Calculated properties

| Compound | Symmetry | Case | expt. | Method | Formation enthalpy [eV/atom] |
|---|---|---|---|---|---|
| tetragonal Ge16 H1 In12 Pt12 | No. 123 | no spin | - | r2SCAN | -0.3 |
| rhombohedral As1 Hf1 N1 Zn1 | No. 166 | - | - | r2SCAN | -1.0 |
| Nd2O3 | R-3c | - | Nd2O3 (P-3m1): formation enthalpy = -438 kcal/mol | HSE06 | -3.4 |
| HfTi2Ru3 | P-3m1 | - | - | r2SCAN | -0.8 |
| orthorhombic Hg7 Mg8 Ti1 | No. 25 | - | - | r2SCAN | -0.2 |
| double perovskite La2MgSnO6 | - | - | - | r2SCAN | -3.1 |
| tetragonal Fe1 Rh1 | No. 129 | - | - | r2SCAN | -0.1 |
| Chevrel-phase Mo3Te4 | - | - | - | r2SCAN | -0.3 |
| triclinic As5 H3 S4 | No. 1 | - | - | r2SCAN+rVV10 | 0.0 |
| tetragonal Ta3 Zn1 | No. 129 | - | - | r2SCAN | 0.1 |
| tetragonal Ba1 F1 Ge1 In1 | No. 129 | - | - | r2SCAN+rVV10 | -1.9 |
| tetragonal K2 O4 Os1 | No. 139 | - | - | r2SCAN | -1.5 |
| orthorhombic Ag2CrO4 | - | - | formation enthalpy = -712.1 kJ/mol (298 K) | HSE06 | -0.9 |
| tetragonal Rh1 Sr1 | No. 141 | - | - | r2SCAN | -0.2 |
| cubic Na6 O1 Pt2 | No. 225 | - | - | r2SCAN | -0.4 |
| TaIrSn | F-43m | - | - | r2SCAN+rVV10 | -0.6 |
| Cu17O18 | P-1 | - | - | r2SCAN+U+rVV10 | -0.8 |
| rhombohedral O3 Te1 | No. 166 | - | O3 Te1 (R-3c): formation enthalpy = -0.911 eV/atom | r2SCAN | -0.9 |
| orthorhombic Ga4 In2 S9 | No. 36 | - | - | r2SCAN+rVV10 | -0.8 |
| AcPaHf2N4 | R-3m | - | - | r2SCAN | -1.7 |
| YNb4Se8 | P63/mmc | - | - | r2SCAN+rVV10 | -1.3 |
| hexagonal ordered MgSe0.75S0.25 | No. 187 | - | - | r2SCAN+rVV10 | -1.5 |
| Nd5GaGe2O13 | P21/m | - | - | r2SCAN | -3.0 |
| Th3Sb2Te | Immm | - | - | r2SCAN | -1.1 |
| Fe2Mo3O12 | P21/c | - | formation enthalpy = -2937 kJ/mol, or -1.791 eV/atom | r2SCAN+U | -1.9 |
| monoclinic Ca2 K1 O6 Pd1 Sb1 | No. 15 | - | - | r2SCAN+rVV10 | -2.1 |
| monoclinic As4 Cl1 Cs3 O12 Ta2 | No. 12 | - | - | r2SCAN | -2.1 |
| Li2MoO4 | R-3 | - | formation enthalpy = -2.251 eV/atom (298.15 K, National Bureau of Standards evaluation of thermochemical measurements) | r2SCAN+U | -2.2 |
| tetragonal Rb1 Sb1 Te2 | No. 119 | - | - | r2SCAN+rVV10 | -0.6 |
| tetragonal Al2 As4 Cd1 Sn1 | No. 121 | - | - | r2SCAN+rVV10 | -0.4 |
| rhombohedral Hf4 N5 Sc1 | No. 166 | - | - | r2SCAN | -2.0 |
| triclinic B16 Cu15 Rh1 S16 Se16 | No. 1 | - | - | r2SCANh | -0.3 |